Simulation summary

cristobalite-like BPO4, -1.5% (100) biaxial strain by PET-OMAD-S+D3(BJ) (machine-learned potential) -> volume 10.1 Å³ per atom [experimental value: unstrained BPO4 (I-4): volume = 10.38 Å³/atom (diffraction)]
HfSiC2 (space group P3m1) by GGA-PBEsol -> theoretical band gap 1.15 eV
LiNa7S4 (space group P-43m) by DFT-LDA -> energy of formation -1.24 eV per atom
ZnSiN2 (space group R3m), +4.5% biaxial strain in the (11-20) plane by HSE06@PBE -> theoretical band gap 1.62 eV
Al2CuIr (space group P4/mmm) by PET-OMat-S (machine-learned potential) -> volume 13.5 Å³ per atom
Al2ScN3 (space group P3m1), uniaxial ε_[0001] = +3%, ε⊥ = 0 by GGA-PBE -> mean electron mass 1.30 electron masses
w-BN (space group P63mc) by GW (G0W0@PBE) -> theoretical band gap 6.73 eV [experimental value: BN (hexagonal, P63/mmc): band gap = 6.4 eV (approximate)]
MoVTa2C2 (space group P3m1) by GGA-PBEsol -> energy of formation -0.50 eV per atom